Simulation summary

## BN in F-43m
PBE0 results
c33: 841 GPa
c44: 482 GPa
c66: 482 GPa
measured: C44 480 GPa